DFT results

Within PBEsol+U, Cs2AuCuO2 (C2/m, No. 12) is found to have a theoretical minimum vertical band gap of 1.569 eV.
Within HSE06@PBE, a Sn2F3I(110) slab (Cmcm, No. 63) (8.1 Å thin film) is found to have a theoretical minimum vertical band gap of 3.497 eV.
The (10-10) surface of Al2S3 (R-3c) (7.0 Å film) was studied in GGA-PBEsol, where its theoretical minimum vertical band gap equals 2.229 eV. As measured, bulk Al2S3 (α, P61) has a band gap of 4.1 eV (300 K).
a CdZnSSe(11-20) slab (P3m1, No. 156) (8.2 Å thin film) was studied in PW91, where its theoretical minimum vertical band gap equals 1.909 eV. Experimentally, Cd0.5Zn0.5S0.5Se0.5 (wurtzite, P63mc) has a band gap of 2.45 eV (film, 300 K, optical transmission).
Within LDA, a 2D form of BiSbSTe2 (R3m, No. 160) (2L) is found to have a theoretical minimum vertical band gap of 0.449 eV.
an AlN(110) slab (Fm-3m, No. 225) (7.2 Å thin film) was studied in PBE+D3(BJ), where its theoretical minimum vertical band gap equals 0.773 eV. In the lab, AlN (F-43m) shows a smallest direct gap of 5.93 eV (film, spectroscopic ellipsometry).
a CsInI2(10-10) slab (P-3m1, No. 164) (9.0 Å thin film) was studied in HSE06@PBE, where its theoretical minimum vertical band gap equals 3.322 eV.
Within HSE06@PBE, a 2D form of ordered MoS1.5Se0.5 (Pm, No. 6) (1-layer slab) is found to have a theoretical minimum vertical band gap of 2.260 eV.
a rock-salt NaH(001) slab (21.6 Å thin film) was studied in HSE06@PBE, where its theoretical minimum vertical band gap equals 4.624 eV.
Within HSE06@PBE, PbSe (Cmcm) is found to have a theoretical minimum vertical band gap of 1.144 eV. Experiment gives PbSe (rocksalt, Fm-3m) a smallest direct gap of 0.29 eV (300 K, direct).
Within HSE, Pb2SSe (R-3m) is found to have a theoretical minimum vertical band gap of 0.728 eV. Experiment gives PbS0.5Se0.5 (alloy, Fm-3m) a band gap of 0.33 eV (300 K).
Within LDA, a Pb5S3SeTe(11-20) slab (R3m, No. 160) (6.4 Å thin film) is found to have a theoretical minimum vertical band gap of 0.724 eV.
Within HSE06@PBE, a HfSiC2(11-20) slab (P3m1, No. 156) (8.4 Å thin film) is found to have a theoretical minimum vertical band gap of 2.092 eV.
Within HSE06@PBE, an In2S3(0001) slab (R-3c, No. 167) (11.7 Å thin film) is found to have a theoretical minimum vertical band gap of 1.704 eV. In experiments on bulk In2S3 (β, I41/amd), the smallest direct gap is 2.03 eV (300 K, optical).
A (11-20)-oriented slab of ordered GaP0.5Sb0.5 (roughly 8 Å in thickness, outermost Sb sites occupied by As) was studied in HSEsol, where its theoretical minimum vertical band gap equals 1.938 eV.
Within HSE06@PBE, the (10-10) surface of wurtzite GaN (P63mc) (5.6 Å film) is found to have a theoretical minimum vertical band gap of 3.032 eV. In experiments on bulk GaN (wurtzite, P63mc), the band gap is 3.4 eV (at Γ).
Within LDA, Ge2Sb4SeTe7 (Cm, No. 8) is found to have a theoretical minimum vertical band gap of 0.207 eV.
The (010) surface of Ti2N2O (Cmc21) (6.0 Å film) was studied in GGA-PBEsol, where its theoretical minimum vertical band gap equals 2.203 eV.
Within PBE+D3(BJ), a 2D form of P-Cu2WS4 (3L) is found to have a theoretical minimum vertical band gap of 1.596 eV.
Within HSE06@PBE, RhTaO4 (I41md, No. 109) is found to have a theoretical minimum vertical band gap of 2.674 eV.
Within vdW-DF, an ordered Ga0.5Al1.5S3(010) slab (Cm, No. 8) (5.4 Å thin film) is found to have a theoretical minimum vertical band gap of 1.803 eV.
A 2D form of Hf2ZrSe6 (C2/m, No. 12) (2L) was studied in HSE06@PBE, where its theoretical minimum vertical band gap equals 1.356 eV.
Within HSE06@PBE, ordered GaTe0.5Se0.5 (P63mc, No. 186) is found to have a theoretical minimum vertical band gap of 0.869 eV. Experiment gives GaTe0.5Se0.5 (alloy, monoclinic, C2/m) a band gap of 1.8 eV (nanostructure, photoluminescence).
Within LDA, GePtS2Se2 (P2/m, No. 10) is found to have a theoretical minimum vertical band gap of 0.221 eV.
Within HSE06@PBE, the (110) surface of diamond cubic Si (Fd-3m) (3.8 Å film, hydrogen-capped) is found to have a theoretical minimum vertical band gap of 2.868 eV. Experiment gives bulk Si (Fd-3m) a smallest direct gap of 3.5 eV (approximate value).
The (110) surface of zinc-blende ZnS (F-43m) (15.4 Å film) was studied in GGA-PBE, where its theoretical minimum vertical band gap equals 2.224 eV. In experiments on bulk ZnS (sphalerite, F-43m), the band gap is 3.7 eV (0 K).
Within HSE, an In2Ga2P3As(11-20) slab (R3m, No. 160) (8.2 Å thin film) is found to have a theoretical minimum vertical band gap of 2.027 eV.
Al5P3As2 (R3m) was studied in HSE03, where its theoretical minimum vertical band gap equals 2.726 eV.
Within LDA, a 2D form of ordered In0.5Ga0.5Se (P3m1, No. 156) (2L) is found to have a theoretical minimum vertical band gap of 1.079 eV.
a Ga3PAsSb(11-20) slab (P3m1, No. 156) (4.1 Å thin film) was studied in GGA-PBEsol, where its theoretical minimum vertical band gap equals 1.587 eV.
Within r²SCAN, LaCoO3 (R-3c, No. 167) is found to have a theoretical minimum vertical band gap of 0.627 eV. In experiments on LaCoO3 (R-3c), the band gap is 0.6 eV (rhombohedral distorted perovskite).
GeP (C2/m, No. 12) was studied in PBE+D3(BJ), where its theoretical minimum vertical band gap equals 0.351 eV. Measurements on it find a band gap of 0.9 eV.